[vdW-DF-cx] LaIn3 [Pm-3m]: cell parameter a = 4.715 Å [measured: a = 4.739 Å]
[OFR2] monoclinic Bi2CdS4 [C2/m]: average volume per atom = 24 Å³/atom
[an optimally tuned hybrid with spin-orbit coupling] monoclinic KInSe2 [C2/c], at the r2SCAN+rVV10 geometry: theoretical minimum direct energy gap = 3.18 eV [measured: KInSe2 (C2/c): band gap = 2.71 eV (film, UV/visible spectroscopy)]
[evGW0] rock salt LiCl, structure from r2SCAN relaxation: theoretical Eg = 9.9 eV [measured: band gap = 9.4 eV]
[DFT-LDA] orthorhombic BaLa2In2Se7 [Pbam]: theoretical minimum direct energy gap = 0.54 eV
[BEEF-vdW] orthorhombic Ag2Nb(S2)(P2S6) [Pnma]: average volume per atom = 23 Å³/atom [measured: volume = 20.92 Å³/atom (diffraction)]
[HSE] rock salt AgBr, structure from r2SCAN relaxation: theoretical Eg = 2.0 eV [measured: band gap = 2.68 eV (0 K, indirect)]
[optB88-vdW, Reuss's bound, as under hydrostatic pressure] BaZnF4 [Cmc21]: bulk elastic modulus = 55 GPa
[PBE0] monoclinic Tl2TeI6 [P21/c]: theoretical Eg = 3.0 eV [measured: optical gap = 1.47 eV (optical)]
[HISS] orthorhombic VOCl [Pmmn], cell and atomic positions from r²SCAN+U+rVV10: theoretical Eg = 4.4 eV [measured: band gap = 2.0 eV (orthorhombic layered oxyhalide (FeOCl type), optical absorption)]
[revPBE] L12 Ni3Al: elastic constant C33 = 234 GPa, elastic constant C44 = 126 GPa, elastic constant C66 = 126 GPa [measured: C44 = 124 GPa (single crystal)]
[HSE06+D3] delta-Er2S3: formation energy = -2.4 eV atom⁻¹
[HSEsol] tetragonal spinel Mn3O4: bulk elastic modulus = 154 GPa [measured: bulk modulus = 137.4 GPa]
[revPBE] tetragonal TlGaTe2 [I4/mcm]: cell parameter a = 8.838 Å, cell parameter along the c axis = 7.022 Å [measured: a = 8.429 Å]
[MS2] red bronze KMo3O9 [C2/m]: cell parameter a = 14.826 Å, b-axis lattice constant = 7.672 Å, cell parameter along the c axis = 6.388 Å, β = 92.55 °
[HSE06+D3] rhodochrosite (MnCO3) (remark: D3 may have made this false): μ_spin(Mn) = 4.30 μB [measured: ordered moment = 5 μB (calcite, for Mn)]
[r²SCAN] AgAlTe2 [I-42d]: average volume per atom = 31 Å³/atom [measured: volume = 29.31 Å³/atom (diffraction)]
[HSE06+D3] cubic GeTe: theoretical minimum direct energy gap = 0.22 eV
[revPBE+D3] rhombohedral B4C [R-3m]: electronic contribution to the dielectric constant = 8.33
[HSE06 with spin-orbit coupling] monoclinic Tl2Hg3S4 [C2/c], at the r2SCAN+rVV10 geometry: theoretical minimum direct energy gap = 2.25 eV
[PET-OMat, Reuss's bound at 300 K, on a structure that the potential relaxed and DFT didn't] gamma-Sn3N4: bulk elastic modulus = 150 GPa [measured: bulk modulus = 149 GPa (γ, spinel, equation of state)]
[GGA-PBEsol] cubic Eu3Fe5O12 [Ia-3d]: cell parameter a = 12.323 Å [measured: a = 12.498 Å (garnet)]
[r2SCAN+rVV10] B1 KCl: theoretical Eg = 5.8 eV [measured: band gap = 8.7 eV (rock salt, mostly low-temperature values)]
[r2SCAN-L] cubic perovskite CsCaCl3: cell parameter a = 5.378 Å [measured: a = 5.396 Å (perovskite)]